| Compound | Space group | System | Functional | Remark | Average volume per atom [Å^3/atom] | experimental value |
|---|---|---|---|---|---|---|
| tetragonal SiS₂ | I4̄2d | (100)-plane biaxial strain: -0.8% | DFT-PBEsol | - | 21.4 | unstrained SiS2 (I-42d): volume 21.34 Å³/atom (diffraction) |
| cinnabar (HgS) | - | (112̄0)-plane biaxial strain: -1.6% | PBEsol+D3 | - | 19.9 | unstrained HgS (P3221): volume 23.55 Å³/atom (diffraction) |
| CaZrCo2 | P4/mmm | - | HSE12 | doubtful | 20.0 | - |
| CuSbSn | P4/nmm | - | BEEF-vdW | - | 24.2 | - |
| Ti₂ZnMg₃O₈ | R3̄m | - | rigid-ion Morse (force field) | - | 10.7 | - |
| YHBrI | P63mc | - | rVV10 | - | 24.6 | - |
| PtPdNi2Si2 | P4mm | +1.6% uniaxial strain along [001] | OFR2 | - | 12.6 | - |
| Ba3GeS3O2 | Cmm2 | - | PBEsol+D3 | - | 25.3 | - |
| Ga₅InP₅Sb | P3m1 | - | sX-LDA | - | 22.1 | - |
| AlSr₃O | Pm3̄m | - | hybrid DFT (HSE06) | - | 27.8 | - |
| OsAs₄ | C222₁ | - | DFT-PBEsol | - | 18.9 | - |
| K2SBr6 | Fm-3m | - | DFT-PBEsol | - | 29.3 | - |